First-principles data

SnGe3Se4 [Cm] | GGA-PBE (remark: doubtful: the gap is so narrow that the bands may be crossed or inverted) | theoretical band gap E_g 0.0 eV
ScZr₂C₃ [#139], +1.5% (110) biaxial strain | BLYP | V/N 14 A^3/atom
WNiAl3 [I4mm], at 10 GPa | GGA-PBE | relative volume variation -5.831 %
WMo₃S₈ [#187] | LAK | electron band mass 0.65 m_0
CdI2-type MgI₂, +2.4% (0001) biaxial strain | vdW-DF2 | softest optical mode frequency at q = 0 (negative if unstable) 63.74 cm^-1
CdS [#186] | GGA-PBE | heat of formation -0.7 eV atom⁻¹ [measured: CdS (wurtzite, P63mc): formation enthalpy -35.7 kcal/mol (298 K)]
VNI [Cmmm], at 6 GPa | GGA-PBE | N(E) within ~0.2 eV of E_F 0.661 states/eV per atom | spin polarization ratio near the Fermi energy 37.79 % | highest spin moment of any atom 0.851 μ_B
SrMnO₃ [#194] | GGA-PBE (remark: without LO-TO splitting) | highest optical phonon frequency at Γ 667 cm^-1 [measured: SrMnO3 (Pm-3m): highest zone-centre phonon 508 cm⁻¹ (polycrystal, 95.8% dense, 80 K, Raman)]
Sc₂YAlO₆ [#146] | MACE-MPA-0 (machine-learned potential) (remark: without LO-TO splitting) | highest optical phonon frequency at Γ 649 cm^-1
GeC₇ [#215], -1% (001) biaxial strain | GFN1-xTB (tight binding) | V/N 7 A^3/atom
Sc₅InN₆ [#164] | r2SCAN meta-GGA (remark: without LO-TO splitting) | highest optical phonon frequency at Γ 662 cm^-1
WZ InP | GFN1-xTB (tight binding) | shear modulus (VRH average) 25.49 GPa | Young's modulus E in the Hill approximation 67.94 GPa | C11 103.3 GPa | C12 51.99 GPa | C13 43.18 GPa | C33 126.6 GPa [measured: InP (F-43m): shear modulus 34 GPa; InP (zincblende, F-43m): Young's modulus 92 GPa (single crystal, 300 K, any direction within (111) plane, derived from measured elastic constants, ultrasound velocity)]
Ba₂ZrRuO₆ [#225], -2% (001) biaxial strain | GGA-PBE | N(E) within ~0.2 eV of E_F 0.261 states/eV per atom | spin polarization ratio near the Fermi energy -95.38 % | highest spin moment of any atom 1.385 μ_B | ⟨σ_∥⟩ (tension positive) -7.599 GPa
Li2TaNbO6 [R3], -0.75% biaxial strain in the (0001) plane | GGA-PBE | V/N 11 A^3/atom
GeSc₂SeTe₃ [#44], uniaxial strain ∥ [001]: +0.75% | TPSS | theoretical band gap E_g 0.2 eV
tetragonal Nb₃Si | DFT-LDA | N(E) within ~0.4 eV of E_F 0.714 states/eV per atom
Cd₂SeTe [#160] | bond-order (force field) | V/N 31 A^3/atom
AgZn₂InS₄ [#121] | HSE06@PBE | theoretical band gap E_g 2.2 eV [measured: Ag0.5In0.5ZnS2 (alloy): optical gap 1.95 eV (solid solution of ZnS and AgInS2)]
KGdIr₂Se₆ [#123] | PET-OMat-S (machine-learned potential) | shear modulus (VRH average) 18.27 GPa | Young's modulus E in the Hill approximation 50.91 GPa | C11 106.0 GPa | C12 56.77 GPa | C13 64.24 GPa | C33 140.9 GPa
PbBi₂Se₄, freestanding sheet | SCAN | conduction band minimum below the vacuum level 5.0 eV
Mg₃Zn₅O₈ [#8], uniaxial [100] strain of -1.5%, laterally clamped | GGA-PBEsol | theoretical E_g^dir 1.490 eV
Al2PAs [P3m1], -4.5% biaxial strain in the (11-20) plane | PBE+D3(BJ)-ATM | hole conductivity effective mass (directional harmonic mean) 0.403 m_0
TiTaRuCu [#216] | PET-OMAD-S (machine-learned potential) | heat of formation -0.2 eV atom⁻¹
SmYCo10 [Pmmm] | GGA-PBE | heat of formation -0.1 eV atom⁻¹
W₄VN₅ [#87], keeping the Nb₄VN₅ lattice | GGA-PBEsol | total magnetic moment per atom 0.2 μB per atom
CdZnS2 [Cm], -0.5% uniaxial strain along [001] | GGA-PBEsol | hole conductivity effective mass (directional harmonic mean) 0.321 m_0 | energy difference ΔE with respect to the unstrained lattice 0.145 meV/atom | stress along the uniaxial loading direction (positive for tension) -0.351 GPa
LN-type ZnSnO₃ | GGA-PBEsol | electron band mass 0.19 m_0
Mg₃P₂ [#164] | r2SCAN meta-GGA | hole conductivity effective mass (directional harmonic mean) 0.357 m_0
NiFe [#221] | EAM (force field) | ΔE relative to R3̄m -80.35 meV/atom
Mo₄S₅Se₃ [#8], -1.2% (100) biaxial strain | vdW-DF2 | hole conductivity effective mass (directional harmonic mean) 1.035 m_0 | energy difference ΔE with respect to the unstrained lattice 3.946 meV/atom | ⟨σ_∥⟩ (tension positive) -2.437 GPa
WS2 [P63/mmc], +3% uniaxial strain along [1-100] | PBE+D3(BJ) | a 3.221 Å | cell parameter along the c axis 12.08 Å | crystallographic density D_x 7.727 g/cc | mean nearest-neighbour (NN) spacing 2.407 Å | minimum first-shell coordination distance d_min of W 2.407 Å | maximum first-shell bond length around tungsten 2.432 Å [measured: unstrained WS2 (hexagonal, P63/mmc): a = 3.155, c = 12.35 Å; unstrained WS2 (tungstenite, hexagonal, P63/mmc): density 7.733 g/cm³ (299 K, X-ray cell volume)]
Si₃As₄ [#220] | PET-OMAD-S (machine-learned potential) | softest optical mode frequency at q = 0 (negative if unstable) 53.64 cm^-1